Computed values

1. InMg3Te4 in Cmmm: hybrid DFT (HSE06) calculated band gap 0.0 eV
2. Ti in Fm-3m: EAM (force field) V/N 18 Å³ per atom [experiment: Ti (P63/mmc): volume = 17.64 Å³/atom (diffraction)]
3. AlCo6Ga in P4/mmm, +0.75% biaxial strain in the (110) plane: DFT (r2SCAN) mean density of states in a window of roughly ±0.2 eV centred on EF 0.607 states/eV per atom, spin polarization near EF -46.87 %, maximum local spin moment 1.767 μB
4. Fe3Nb2Sn2 in R3m: WC (remark: doubtful: it includes the strain energy of another functional's geometry) formation energy from the elements -0.1 eV per atom
5. Al5Mn2Mo in I4/mmm, -3% uniaxial strain along [100]: hybrid DFT (HSE06) (remark: doubtful) V/N 15 Å³ per atom
6. Co2Ge2Nb in I4/mmm: hybrid DFT (HSE06) V/N 14 Å³ per atom
7. MgNi4Si3Y2 in P-4m2, +1.5% biaxial strain in the (110) plane, other dimensions held: DFT-LDA mean density of states in a window of roughly ±0.2 eV centred on EF 0.679 states/eV per atom
8. CuPPdTe2 in Cmc21: mBEEF mean density of states in a window of roughly ±0.2 eV centred on EF 0.315 states/eV per atom
9. Li2HgSnS2Te2 in Fmm2: DFT (PBEsol) (remark: doubtful: it relaxed to a cell whose proportions differ from the given one's by over 8%) V/N 27 Å³ per atom
10. AgAuF6 in P-3: hybrid DFT (HSE06) calculated band gap 0.3 eV
11. Ba2MgNZn in P4/mmm: DFT (r2SCAN) mean density of states in a window of roughly ±0.2 eV centred on EF 0.648 states/eV per atom, Hill-averaged shear modulus GH 22.74 GPa, Young's modulus (Voigt–Reuss–Hill average) 56.94 GPa, second-order elastic constant C11 69.88 GPa, second-order elastic constant C12 16.70 GPa, second-order elastic constant C13 20.05 GPa
12. PtTe in R-3m: r2SCAN+D3(BJ) a-axis lattice constant 3.958 Å, c 20.16 Å, ρ_calc 11.76 g/cm3, nearest-neighbor distance averaged over all atoms 2.597 Å, shortest bond length from Te to its first coordination sphere 2.597 Å, longest Te–neighbour distance in the first coordination sphere 2.597 Å [experiment: a = 3.953, c = 19.794 Å (single crystal, 200 K, single-crystal X-ray diffraction)]
13. MgMo2O8Zn in P2, +2.25% shear strain between [010] and [001]: DFT (r2SCAN) calculated band gap 2.7 eV
14. HgMn5Se3Te3 in P3m1: DFT (PBEsol) V/N 28 Å³ per atom
15. AsSbSc2 in Imma: optPBE-vdW (remark: doubtful: it includes the strain energy of another functional's geometry) formation energy from the elements -1.2 eV per atom
16. Hf2B3C in Imm2, -3% uniaxial strain along [010]: DFT (PBEsol) mean density of states in a window of roughly ±0.2 eV centred on EF 0.277 states/eV per atom, strain-induced change in total energy 8.081 meV/atom, σ_uniaxial (tensile > 0) -9.224 GPa